Simulation summary

CGeV2 MAX phase | revPBE+D3 | ΔHf -0.6 eV atom⁻¹
NaO10Te4Y [P42/nbc, No. 133], r2SCAN-optimized structure | r²SCAN0 | computed smallest valence-to-conduction band separation at the same k-point 5.54 eV
monoclinic C2Th | PET-OMat (a learned potential that was trained on PBE), at its own relaxed structure and not DFT's | ΔHf -0.3 eV atom⁻¹ [measured: formation enthalpy -117.2 kJ/mol (monoclinic, 298 K)]
Zr2InC MAX phase [P63/mmc] | r²SCANh | C33 240 GPa | C44 80.9 GPa | C66 102 GPa
C4HgK2N4 [Fd-3m, No. 227] | optB86b-vdW | bulk elastic modulus 18 GPa
YAG (Al5O12Y3) | PBE0 (remark: the highest polar mode's) | zone-centre transverse optical phonon frequency 791 cm-1
ClK | vdW-DF-cx | bulk elastic modulus 17 GPa [measured: bulk modulus 18 GPa (NaCl type)]
Nb2S11Tl4 [P-1, No. 2] | GGA-PBE | volume 28 Å^3/atom [measured: volume 25.44 Å³/atom (diffraction)]
AlSb [F-43m] | r²SCANh | computed smallest valence-to-conduction band separation at the same k-point 2.52 eV [measured: smallest direct gap 2.22 eV (single crystal, 300 K, p-type, electroreflectance)]
B4Li2O7 [I41cd, No. 110] | r²SCAN | volume 9 Å^3/atom [measured: volume 8.85 Å³/atom (diffraction)]
RuIn3 [P42/mnm] | HSE06+D3 | computed energy band gap 0.4 eV
distorted rutile MoO2 | optB88-vdW | ΔHf -2.2 eV atom⁻¹ [measured: formation enthalpy -139.5 kcal/mol (298 K)]
Ba3Gd2P4S16 [Pbcn, No. 60] | rVV10 | spin moment at the Gd site 6.89 μ_B
Cs2Hg3I8 [Cm, No. 8] | HSE (remark: it relaxed far from the starting structure) | ΔHf -0.8 eV atom⁻¹
AsI3 [R-3, No. 148] | GGA-PBEsol (remark: it relaxed far from the starting structure) | volume 37 Å^3/atom [measured: volume 40.19 Å³/atom (diffraction)]
GaNb4S8 [F-43m] | HSE | total magnetic moment per atom 0.0 μB per atom
Ni2ZrAl [Fm-3m] | GGA-PBEsol | ΔHf -0.6 eV atom⁻¹
InNaSe2 [R-3m, No. 166] | r²SCAN | volume 24 Å^3/atom [measured: volume 23.79 Å³/atom (diffraction)]
orthorhombic Ca2Ge | optB86b-vdW | volume 27 Å^3/atom [measured: Ca2Ge (P63mc): volume 31.39 Å³/atom (diffraction)]
BaHgSe2 [Pmc21, No. 26] | HSE06, corrected for spin-orbit coupling | ΔHf -1.3 eV atom⁻¹
zircon-type O4TbV | B3LYP | volume 14 Å^3/atom [measured: volume 13.44 Å³/atom (diffraction)]
jacobsite (Fe2MnO4) | r²SCAN | ΔHf -1.8 eV atom⁻¹ [measured: formation enthalpy -1226.3 kJ/mol, or -1.8157 eV/atom (298 K)]
Mn7O12Si [I41/acd, No. 142] | RPBE | volume 11 Å^3/atom [measured: volume 10.38 Å³/atom (diffraction)]
B32 AlLi | rVV10 | unit-cell parameter a 6.344 angstrom [measured: a = 6.37 Å (NaTl type, 300 K)]